According to r²SCAN, monoclinic PbSr2O4 (space group P2_1/m) (remark: without LO-TO splitting) has a maximum zone-center phonon frequency (no LO-TO splitting) of 644 cm⁻¹.
According to HSE, Mg2BiS (space group R-3m) has an average DOS within approximately ±0.2 eV of the Fermi level of 0.203 states/eV per atom and a mean magnitude of the group velocity on the Fermi surface of 9.851 10⁵ m/s.
According to HISS, SrTi2C2 (space group I4/mmm) (on the lattice of SrMn2C2) (remark: without LO-TO splitting) has a maximum zone-center phonon frequency (no LO-TO splitting) of 704 cm⁻¹.
According to HSE, monoclinic In6AsPS4 (space group C2/m) has a V/N of 22 Å^3/atom.
When ScN (Fm-3m) is measured, the highest zone-centre phonon is 340.7 cm⁻¹ (film, spectroscopic ellipsometry). At the PET-MAD-S 1.6 (machine-learned potential) level, rock-salt ScN (space group Fm-3m) (remark: without LO-TO splitting) shows a maximum zone-center phonon frequency (no LO-TO splitting) of 364 cm⁻¹.
According to GGA-PBEsol, monoclinic Al2Cs2P2S (space group C2/m) ((001)-plane biaxial strain: +2%, cell clamped out of plane) (remark: without LO-TO splitting) has a maximum zone-center phonon frequency (no LO-TO splitting) of 412 cm⁻¹.
According to r²SCAN, tetragonal HgLi2Te2 (space group I4/mmm) has an E_form of -0.6 eV atom⁻¹.
As measured, unstrained FeBaO3 (R3m) has a volume of 13.08 Å³/atom (293 K, diffraction). According to HSE, cubic perovskite FeBaO3 (+1.2% (111) biaxial strain) has a V/N of 12 Å^3/atom.